Calculated properties

Within PBEsol, BaSr2As2 [P-3m1, trigonal] (remark: without LO-TO splitting) is found to have a highest phonon wavenumber at q = 0 (without LO–TO splitting) of 156 cm⁻¹.
Within r2SCAN, ordered Sn0.2Ge0.8 [Imma, orthorhombic] (+1.2% biaxial strain in the (100) plane) (remark: without LO-TO splitting) is found to have a highest phonon wavenumber at q = 0 (without LO–TO splitting) of 272 cm⁻¹.
Within r2SCAN, Ba2InPO6 [Fm-3m, cubic] (+2.25% biaxial strain in the (001) plane) (remark: without LO-TO splitting) is found to have a highest phonon wavenumber at q = 0 (without LO–TO splitting) of 721 cm⁻¹.
CsMgAgS2 [Cmme, orthorhombic] (+3% biaxial strain in the (010) plane, other dimensions held) was studied in PET-OMAD-S+D3(BJ) (machine-learned potential) (remark: without LO-TO splitting), where its highest phonon wavenumber at q = 0 (without LO–TO splitting) equals 382 cm⁻¹.
TiCo2Ni [P4/mmm, tetragonal] was studied in r2SCAN (remark: doubtful; without LO-TO splitting), where its highest phonon wavenumber at q = 0 (without LO–TO splitting) equals 303 cm⁻¹.
Within r2SCAN, PtCoO2 delafossite (+1.2% biaxial strain in the (0001) plane) (remark: without LO-TO splitting) is found to have a highest phonon wavenumber at q = 0 (without LO–TO splitting) of 728 cm⁻¹. In the lab, unstrained PtCoO2 (delafossite, R-3m) shows a highest zone-centre phonon of 728 cm⁻¹ (A1g, highest of Raman-active modes only, Raman scattering).
Cs5AuO2Te [P4/mmm, tetragonal] was studied in PBEsol (remark: without LO-TO splitting), where its highest phonon wavenumber at q = 0 (without LO–TO splitting) equals 573 cm⁻¹.
Sr3Sc2O5Se [P4/mmm, tetragonal] was studied in PBEsol (remark: without LO-TO splitting), where its highest phonon wavenumber at q = 0 (without LO–TO splitting) equals 734 cm⁻¹.
Sc3Co [P63/mmc] (on the lattice of Sc3Sn) was studied in PBEsol (remark: doubtful: the cells may be in different spin or electronic states, so their differences needn't come from the stated change; without LO-TO splitting), where its highest phonon wavenumber at q = 0 (without LO–TO splitting) equals 236 cm⁻¹.
Cd3In2GaP3Se3 [Cm, monoclinic] (at 2 GPa) was studied in HSE06 (remark: without LO-TO splitting), where its highest phonon wavenumber at q = 0 (without LO–TO splitting) equals 364 cm⁻¹.
Within PET-OMat-S (machine-learned potential), YTiCu2 [P4/mmm] (remark: without LO-TO splitting) is found to have a highest phonon wavenumber at q = 0 (without LO–TO splitting) of 191 cm⁻¹.
Within HSE12s, Cs2PbCl2At2 [I4/mmm, tetragonal] (at 3 GPa) (remark: without LO-TO splitting) is found to have a highest phonon wavenumber at q = 0 (without LO–TO splitting) of 180 cm⁻¹.
WNi4 [I4/m, tetragonal] (-1.2% uniaxial strain along [110]) was studied in r2SCAN (remark: without LO-TO splitting), where its highest phonon wavenumber at q = 0 (without LO–TO splitting) equals 274 cm⁻¹.
RhGa [Pm-3m, cubic] (on the lattice of CoGa) was studied in PBEsol (remark: without LO-TO splitting), where its highest phonon wavenumber at q = 0 (without LO–TO splitting) equals 282 cm⁻¹.
ZnMoN2 [P63mc, hexagonal] (+3% biaxial strain in the (10-10) plane) was studied in PBEsol (remark: without LO-TO splitting), where its highest phonon wavenumber at q = 0 (without LO–TO splitting) equals 770 cm⁻¹.
MoP [P-6m2] (+0.8% uniaxial strain along [1-100]) was studied in LDA (remark: without LO-TO splitting), where its highest phonon wavenumber at q = 0 (without LO–TO splitting) equals 421 cm⁻¹. As measured, unstrained MoP (P-6m2) has a highest zone-centre phonon of 409 cm⁻¹ (single crystal, Raman at room temperature).
KBiHf2O6 [P4mm, tetragonal] was studied in r2SCAN (remark: doubtful; without LO-TO splitting), where its highest phonon wavenumber at q = 0 (without LO–TO splitting) equals 794 cm⁻¹.
Within LDA, Ag2ZnSnS2Te2 [Fmm2, orthorhombic] (remark: without LO-TO splitting) is found to have a highest phonon wavenumber at q = 0 (without LO–TO splitting) of 285 cm⁻¹.
Within PBEsol, MgCdSi2P4 [I-4] (-2.4% biaxial strain in the (001) plane) (remark: without LO-TO splitting) is found to have a highest phonon wavenumber at q = 0 (without LO–TO splitting) of 485 cm⁻¹.
Within SevenNet-l3i5 (machine-learned potential), MnFeInGa [Pmmm, orthorhombic] (-1% biaxial strain in the (010) plane) (remark: doubtful: it relaxed to a cell whose proportions differ from the given one's by over 8%; without LO-TO splitting) is found to have a highest phonon wavenumber at q = 0 (without LO–TO splitting) of 234 cm⁻¹.
Within HSE06, CaPtAu2 [P4/mmm, tetragonal] (remark: without LO-TO splitting) is found to have a highest phonon wavenumber at q = 0 (without LO–TO splitting) of 242 cm⁻¹.
Within PBEsol, V5Pb [Cmmm, orthorhombic] (remark: without LO-TO splitting) is found to have a highest phonon wavenumber at q = 0 (without LO–TO splitting) of 321 cm⁻¹.
Within PBEsol, Mg3Cu3In [R-3m, rhombohedral] (remark: without LO-TO splitting) is found to have a highest phonon wavenumber at q = 0 (without LO–TO splitting) of 306 cm⁻¹.
ordered Ga0.5Al0.5As0.5P0.25Sb0.25 [P2, monoclinic] was studied in GFN1-xTB (tight binding) (remark: without LO-TO splitting), where its highest phonon wavenumber at q = 0 (without LO–TO splitting) equals 370 cm⁻¹.
Within r2SCAN, La3Sn2Ga [P-3m1, trigonal] (remark: without LO-TO splitting) is found to have a highest phonon wavenumber at q = 0 (without LO–TO splitting) of 135 cm⁻¹.
Within r2SCAN, BaAlGaB2O7 [R3, rhombohedral] (remark: without LO-TO splitting) is found to have a highest phonon wavenumber at q = 0 (without LO–TO splitting) of 1298 cm⁻¹.
SrZrPd2 [P4/mmm] (-1.5% biaxial strain in the (001) plane, other dimensions held) was studied in PET-OMAD-S (machine-learned potential) (remark: without LO-TO splitting), where its highest phonon wavenumber at q = 0 (without LO–TO splitting) equals 181 cm⁻¹.
Within r2SCAN, Hg4CdSeTe4 [R3m] (+3.6% shear strain between [11-20] and [0001]) (remark: without LO-TO splitting) is found to have a highest phonon wavenumber at q = 0 (without LO–TO splitting) of 159 cm⁻¹.
Within r2SCAN, ordered HgSe0.25Te0.75 [P3m1, trigonal] (remark: without LO-TO splitting) is found to have a highest phonon wavenumber at q = 0 (without LO–TO splitting) of 158 cm⁻¹.
CsInO2 [R-3m, rhombohedral] was studied in MACE-MPA-0 (machine-learned potential) (remark: without LO-TO splitting), where its highest phonon wavenumber at q = 0 (without LO–TO splitting) equals 407 cm⁻¹.
Within PBEsol, rutile SnO2 [P42/mnm] (+2% biaxial strain in the (100) plane) (remark: without LO-TO splitting) is found to have a highest phonon wavenumber at q = 0 (without LO–TO splitting) of 717 cm⁻¹. When unstrained SnO2 (rutile, P42/mnm) is measured, the highest zone-centre phonon is 776 cm⁻¹ (B2g Raman).
BeZnGe2N4 [I-4, tetragonal] was studied in PBEsol (remark: without LO-TO splitting), where its highest phonon wavenumber at q = 0 (without LO–TO splitting) equals 746 cm⁻¹.